First-principles data

compound, symmetry, system, theory, remark, theoretical band gap [eV], lab value
ZrTa8Nb2, -, "film with its surfaces parallel to the (001) planes, thickness: approx. 7 Å, indexing: ordered cell, substitution: W for outermost Ta", HISS, -, 0.00, -
monoclinic CoTeBr, "C2/m, #12", "2D sheet, 1 ML", N12-SX, -, 1.95, -
Mn4OsSi, P2/m, -, HSE06, -, 0.00, -
MgZnTe2, -, "(110) film, about 11 Å thick, with S for the outermost Te", HISS, -, 2.78, -
tetragonal Hf4SiP, "P4/mcc, #124", "(101) face, t_film = 10.1 Å", r2SCAN+SOC, -, 0.00, -
Pb2Sn2SSe3, P4mm, "(110) surface, 6.0 Å film", PBEsol, -, 0.92, -
rhombohedral ordered Cd0.5Zn0.5S0.75Se0.25, "R3m, #160", -, PBEsol, -, 1.08, -
tetragonal CoGaGe, "P4/nmm, #129", "(100) face, t_film = 7.8 Å", PBEsol, -, 0.00, -
rhombohedral ordered Mg1.5Zn0.5GeO4, "R-3m, #166", -, evGW0@r2SCAN, -, 5.42, -
Zr2Ta3Ge4, P21/c, "(010) surface, 3.5 Å film", r2SCAN+SOC, -, 0.00, -
cubic RhSn2, "Fm-3m, #225", "(311) face, t_film = 11.4 Å", HSE06, -, 0.00, "bulk RhSn2 (C16, I4/mcm): band gap = 0 eV (a metal, no gap)"
orthorhombic ordered Mg0.5Hg0.5S, "Pmc21, #26", -, HSE06, -, 2.22, -
orthorhombic RuIr, "Pmma, #51", "(001) face, t_film = 18.8 Å", HISS, -, 0.00, -
orthorhombic CuGeO3, Pmma, -, HSE03, not the ground state, 2.80, "band gap = 3.5 eV (orthorhombic chain germanate, optical absorption)"
triclinic Co3NiPt4, "P1, #1", -, HSE06, -, 0.00, -
orthorhombic LaRhIn2, "Cmcm, #63", "(001) face, t_film = 7.9 Å", HISS, -, 0.00, -